Nb₂W₃Mo₂ (Fmm2, no. 42) by MACE-MPA-0 (machine-learned potential) -> E_form 0.0 eV atom⁻¹
Cs2GeCl6 (Fm-3m), (111) surface, 5.7 Å film by LAK (remark: doubtful: it includes the strain energy of another functional's geometry) -> surface energy 0.1 J/m^2
Si₂CGe (R3m, no. 160), (112̄0) surface, 6.8-Å-thick slab by GGA-PBE -> surface energy 0.5 J/m^2
FeB-type TiSi (Pnma), (100) surface, 9.7 Å film by GGA-PBEsol -> density of states within about 0.2 eV of the Fermi energy 0.548 states/eV per atom
ZnSiS₃ (Cc, no. 9), (010) surface, 22.2-Å-thick slab by GGA-PBEsol -> average nearest-neighbor distance ⟨dNN⟩ 2.128 Å, film thickness (nucleus to nucleus) 20.81 Å, smallest interatomic separation 2.025 Å
W₂Mo₂Se₃Te₅ (P3m1, no. 156), neutral point defect V(W) (next to 6 Te), 36-atom simulation cell, with respect to the elemental phases by GGA-PBE (remark: doubtful: it includes the strain energy of another functional's geometry) -> formation energy 2.6 eV
Ru₃Rh (Pm3̄m, no. 221) by PET-OMAD-S (machine-learned potential) -> transverse sound velocity vt of the polycrystalline aggregate 4.077 km s⁻¹, elastic Debye temperature θD 566.1 K
Co₃NiSi₈ (Pm3̄m, no. 221), neutral point defect Ni(Si), periodic cell with 24 atoms by r²SCAN -> mean outward displacement of first-shell atoms from the defect site 0.020 Å, largest atomic shift in the host crystal 0.028 Å
fcc Co by DFT-LDA -> magnetic moment 1.7 μ_B/atom [experimental value: saturation moment per atom 1.7 μB (fcc, bulk phase value)]
Bi2Sb4Se2Te7 (C2/m), sheet, 1 layer by PBE+D3(BJ) -> VBM depth below vacuum 5.0 eV
In2Al3As5 (Cm), neutral As-on-Al antisite (site 3 of 3), 30-atom cell, from the pure elements by GGA-PBEsol (remark: doubtful) -> formation energy 2.1 eV
MgH₂MoO₅ (P1̄, no. 2) by GGA-PBEsol -> a-axis lattice constant 5.652 Å, b-axis lattice constant 5.777 Å, lattice parameter c 6.895 Å [experimental value: a = 5.662, b = 5.861, c = 6.869 Å (diffraction, on the paper's own axes)]